First-principles data

Pd3S (space group #63), +2% (010) biaxial strain, out-of-plane dimension fixed by r²SCAN-L → computed band gap 0.0 eV
C12H12I4CuN2 (space group #2) by HSE06+D3(BJ) (remark: doubtful: a missing or small moment may come from starting with too little spin, or none) → computed band gap 0.0 eV
TiNiCu4Al2 (space group #47), ε_biax = +1% in the (010) plane by HSEsol → computed band gap 0.0 eV
Y2ScAlO6 (space group #148) by QSGW → computed band gap 7.6 eV
Rb3OsS4 (space group #139) by HSE06 (remark: doubtful) → computed band gap 0.2 eV
SbGaSeTe2 (space group #160) by r²SCAN+rVV10 → computed band gap 0.0 eV
PbCuPt2O6 (space group #65) by PBEsol → computed band gap 0.0 eV
NaBi2S3F (space group #11) by EV93 → computed band gap 2.2 eV
CaAl2S4 (space group I422), +0.8% uniaxial strain along [100] by evGW0@r²SCAN → computed band gap 5.4 eV [experiment: unstrained CaAl2S4 (Fddd): band gap 4.83 eV (single crystal, 13 K, optical absorption)]
CdSnGePAs (space group #1) by PBEsol → computed band gap 0.0 eV
LiC2O2 (space group C2/m) by r²SCAN0 → computed band gap 4.7 eV
FeMn3Ni3 (space group #1) by HSE06 → computed band gap 0.0 eV
C7H5Br2NO2 (space group #2) by MN12-SX → computed band gap 3.7 eV
antiperovskite Ca3SnO, -0.75% axial strain in the [111] direction by HSE06 (remark: doubtful) → computed band gap 0.4 eV
Sc4Bi3S (space group #65) by PBEsol → computed band gap 0.0 eV
ErZrBi (space group P4/nmm), at 6 GPa by MGGAC → computed band gap 0.0 eV